- orthorhombic trilithium nitride [Cmcm, orthorhombic]: PET-OMAD-S (machine-learned potential) volume 8 Å³/atom; vs observed: Li3N (P6/mmm): volume 11.36 Å³/atom (diffraction)
- monoclinic Sc₅RbTe₄Se₄ [Cm, monoclinic], +3.6% (001) biaxial strain: CHGNet 0.3.0+D3(BJ) (machine-learned potential) volume 28 Å³/atom
- K2TlNbO4 [I-42m]: SevenNet-l3i5 (machine-learned potential) lowest optical phonon at the zone centre (negative if imaginary) -72.18 cm⁻¹
- orthorhombic ordered Cs₀.₇₅Na₀.₂₅Te [Immm, orthorhombic]: PET-OMAD-S (machine-learned potential) volume 46 Å³/atom
- orthorhombic Ni₂PdIrMn₄ [Cmmm, orthorhombic], P = 10 GPa: GGA-PBEsol volume 11 Å³/atom
- tetragonal Zn₂HgMg₂S₅ [I-4m2, tetragonal], in the unit cell of Mg₂HgZn₂Se₅: r²SCAN mean distance to the nearest neighbour 2.517 Å, mean distance from the S site to its 4 nearest neighbours 2.548 Å
- FeNiF6 [R-3]: mBEEF net magnetic moment 0.8 μB/atom
- tetragonal elemental phosphorus [P4₂/mnm, tetragonal]: rev-vdW-DF2 volume 18 Å³/atom; vs observed: P (Cmce): volume 19.03 Å³/atom (293 K, diffraction)
- Ir3Fe3Cu2 [Cmmm]: r²SCAN density 13.96 g/cm³, mean distance to the nearest neighbour 2.584 Å, lattice constant a 7.091 Å, lattice constant b 7.639 Å, lattice constant c 3.825 Å, mean distance from the Ir site to its 12 nearest neighbours 2.644 Å
- Sb4SSeTe4, sheet: r²SCAN mean electron effective mass 0.14 m_e
- WC-type ZrSe [P-6m2, hexagonal]: HSE06 volume 20 Å³/atom
- tetragonal SnAg₂BaSe₄ [I-42m, tetragonal]: HSE06 calculated band gap 0.7 eV; vs observed: SnAg2BaSe4 (orthorhombic, I222): band gap 1.42 eV